Calculated properties

MACE-MPA-0 (machine-learned potential) gives ScNi5Al4 (P4/mmm) a shear modulus (VRH average) of 57.73 GPa, a Hill-averaged Young's modulus of 153.3 GPa, a C11 of 183.9 GPa, a C12 of 135.3 GPa, a C13 of 123.8 GPa and a C33 of 203.5 GPa.
r2SCAN gives stannite copper zinc germanium selenide (I-42m) (-1.2% uniaxial strain along [100]) a mean atomic volume of 21.7 A^3/atom. As measured, unstrained Cu2ZnGeSe4 (I-42m) has a volume of 21.73 Å³/atom (diffraction).
r2SCAN predicts that wurtzite indium phosphide (P63mc) (-1.6% uniaxial strain along [11-20]) (remark: without LO-TO splitting) has a highest phonon wavenumber at q = 0 (without LO–TO splitting) of 334 1/cm. In experiments on unstrained InP (zinc blende, F-43m), the highest zone-centre phonon is 305 cm⁻¹ (single crystal, 300 K, Raman scattering).
HSE06 gives Ta2TiIr (Fm-3m) a B0 of 239 GPa.
SevenNet-0 (machine-learned potential) predicts that In2Ti2O7 (C2/m) has a B0 of 121 GPa.
HSE06 predicts that delta′-niobium nitride has a mean atomic volume of 10.4 A^3/atom. Measurements on it find a volume of 10.55 Å³/atom (diffraction).
PET-OMAD-S (machine-learned potential) predicts that Ta4Au (I4/m) has a C44 of 80.39 GPa, a Poisson's ratio νH in the Hill approximation of 0.365, a polycrystalline longitudinal sound velocity of 3.882 km s⁻¹, an aggregate shear-wave velocity VS of 1.790 km s⁻¹ and an elastic Debye temperature θD of 231.4 K.
PBEsol gives Sr4As2BrI (R-3m) a C13 of 18.37 GPa, a C33 of 42.04 GPa, a C44 of 18.31 GPa, a Poisson's ratio νH in the Hill approximation of 0.245, a polycrystalline longitudinal sound velocity of 3.511 km s⁻¹ and an aggregate shear-wave velocity VS of 2.040 km s⁻¹.
WC predicts that CsAlC2O6 (R-3) has a calculated smallest direct gap of 4.835 eV.
r2SCAN gives Sn5C4Ge (I-4m2) a heat of formation of 0.71 eV/atom.
PBEsol predicts that TiFe5 (Cmmm) (remark: doubtful: it relaxed to a cell whose proportions differ from the given one's by over 8%) has a mean atomic volume of 11.4 A^3/atom.
HSE06 predicts that Mg3Au2Cu (Cmmm) has a softest optical mode frequency at q = 0 (negative if unstable) of 41.68 1/cm.